When half-Heusler LiMgN(110) surface (d_slab = 3.5 Å) is calculated with WC, the computed VBM–CBM gap is 1.20 eV. When bulk LiMgN (alloy, Fm-3m) is measured, the band gap is 3.2 eV (photoacoustic spectroscopy).
When tetragonal Au-Al compound AuAl(001) surface [P4/nmm, #129] (d_slab = 15.8 Å) is calculated with HSE06, the vacuum work function is 4.21 eV.
We ran MACE-MPA-0 (machine-learned potential) on a neutral V interstitial in V2Te3 [R-3c] (30-atom cell, Te-rich) and found that its formation energy E_f is 0.82 eV.
When the point defect Baᵢ⁰ in trigonal barium rhodium bismuth oxide BaRhBiO₆ [P312, #149] (simulation box of 27 atoms) is calculated with PBEsol+DMFT, the maximum long-time d-shell magnetic moment in the paramagnetic phase is 0.920 μB and the maximum instantaneous local moment of a d shell is 1.564 μB.
When orthorhombic ordered Zr₅Cu₂In₀.₅Ga₀.₅ [Cmmm, #65] is calculated with PET-MAD-S 1.6 (machine-learned potential) (remark: doubtful: it relaxed to a cell whose proportions differ from the given one's by over 8%), the mean atomic volume is 19.2 A^3/atom.
We ran LDA on hexagonal Pt-Pd compound PtPd(112̄0) surface [P6̄m2, #187] (d_slab = 9.5 Å) and found that its vacuum work function is 5.41 eV.
We ran r2SCAN+D3(BJ) on monoclinic N₂SI₂ [P2₁/c, #14] and found that its computed minimum direct energy gap is 1.918 eV.
When the (010) surface of Nb2Ni2GeSi [Pmc21] (21.3 Å film) is calculated with HSE06, the DOS near E_F (about ±0.2 eV) is 0.490 states/eV per atom.